FeB-type zirconium monosilicide, (001) biaxial strain, ε∥ = +3%, ε⊥ = 0
functional: DFT (PBEsol)
average nearest-neighbour interatomic distance: 2.636 angstrom
shortest Si nearest-neighbour distance: 2.516 angstrom
maximum first-shell Si–neighbour separation r_max: 2.954 angstrom

PbTiN2 in R-3m, #166, under 6 GPa
functional: DFT (PBE)
electronic density of states near the Fermi level (within about 0.2 eV): 0.147 states/eV per atom

TiPdSi2 in Pmc21, #26
functional: PET-MAD-S 1.6 (machine-learned potential)
incompressibility: 140 GPa

ilmenite cadmium metastannate
functional: SCAN
remark: doubtful: it includes the strain energy of another functional's geometry
E_f: -1.68 eV atom⁻¹

BiSbTe3 in P2/m, #10
functional: HSEsol
calculated smallest direct gap: 0.416 eV

manganese diiodide, sheet, at the lattice parameters of CrI2
functional: DFT (PBE)
calculated VBM–CBM gap: 0.96 eV

Ge4C in I-4m2, #119
functional: GFN1-xTB (tight binding)
remark: without LO-TO splitting
highest optical phonon frequency at Γ: 462 cm⁻¹

Sn2LaTaO6 in R-3, #148
functional: PW91
atomic volume: 15.6 Å³/atom

GaB4N5 in R3m, #160
functional: GFN1-xTB (tight binding)
calculated smallest direct gap: 0.785 eV

platinum in Fm-3m, #225
functional: DFT (r2SCAN)
atomic volume: 15.3 Å³/atom
observed: volume = 15.08 Å³/atom (diffraction)

CsAgFCl in P4/mmm, #123
functional: PBE+D3(BJ)
calculated VBM–CBM gap: 0.93 eV

HfMoSi in P3m1, #156
functional: PET-OMAD-S (machine-learned potential)
remark: without LO-TO splitting
highest optical phonon frequency at Γ: 424 cm⁻¹

Zr2CO in Fd-3m, #227
functional: DFT (PBEsol)
calculated VBM–CBM gap: 0.00 eV

NaLiTa2S6 in Cmmm
functional: DFT (r2SCAN)
atomic volume: 20.3 Å³/atom

ordered MoS1.5Se0.25Te0.25 in Pm, #6
functional: PET-MAD-S 1.6+D3(BJ) (machine-learned potential)
E_f: -0.91 eV atom⁻¹

delta-niobium mononitride
functional: PBEsol+SOC
calculated VBM–CBM gap: 0.00 eV
observed: band gap = 0 eV (a metal, no gap)